| crystal | symmetry | case | method | remark | result | experiment |
|---|---|---|---|---|---|---|
| Sr2CaAl | No. 123 | - | WC | - | density of states within about 0.2 eV of the Fermi energy 0.889 states/eV per atom; mean magnitude of the group velocity on the Fermi surface 3.217 10⁵ m/s | - |
| Cd6MgS7 | No. 160 | - | r²SCAN | - | average electron effective mass 0.18 m₀ | - |
| RuAl | No. 123 | - | LDA | - | density of states within about 0.2 eV of the Fermi energy 0.758 states/eV per atom; mean magnitude of the group velocity on the Fermi surface 5.741 10⁵ m/s; direction-averaged Drude plasma frequency 7.981 eV; Drude ħω_p (ab-plane component) 7.957 eV; free-carrier plasma energy in the c direction 8.029 eV; directionally averaged resistivity–mean free path product 5.516 10⁻¹⁶ Ω m² | - |
| Cs2Sn2BrCl5 | No. 8 | - | r²SCAN | without LO-TO splitting | ω_max(Γ) 273 cm⁻¹ | - |
| Al4NP2As | No. 25 | uniaxial strain ε = -0.5% along [001] | HSE | - | computed VBM–CBM gap 1.59 eV | - |
| TaNiGa | No. 216 | (001) plane strained biaxially by +1% | B1WC | - | computed smallest valence-to-conduction band gap at the same k-point 0.669 eV; strain energy 2.888 meV per atom; average in-plane stress (tensile positive) 3.397 GPa | - |
| KNa2Au3SbP | No. 160 | - | r²SCAN | - | E_form -0.50 eV per atom | - |
| Mg2Zn2SnGeO8 | No. 12 | - | r2SCAN+D3(BJ) | doubtful: it includes the strain energy of another functional's geometry | ΔH_mix relative to MgZnSnO4 (Imma) and MgZnGeO4 (Imma) 10.30 meV per atom | - |
| Zr2Ag | No. 71 | - | HSE | - | atomic volume 21.4 Å³ per atom | Zr2Ag (I4/mmm): volume = 21.08 Å³/atom (diffraction) |
| Al2PAs | No. 160 | (0001) biaxial strain, ε∥ = +2.25%, ε⊥ = 0 | LDA | - | strain energy 12.79 meV per atom; average in-plane stress (tensile positive) 4.050 GPa | - |
| Eu2PdPtGe6 | No. 38 | - | r²SCAN | - | density of states within about 0.4 eV of the Fermi energy 0.981 states/eV per atom; DOS spin polarization near EF 68.55 %; largest local magnetic moment (spin contribution) 6.845 Bohr magnetons | - |
| FeC2N2S2 | No. 12 | uniaxial strain ε = +1.5% along [100] | rVV10 | not the ground state | atomic volume 16.7 Å³ per atom | unstrained FeC2N2S2 (C2/m): volume = 16.92 Å³/atom (10 K, diffraction) |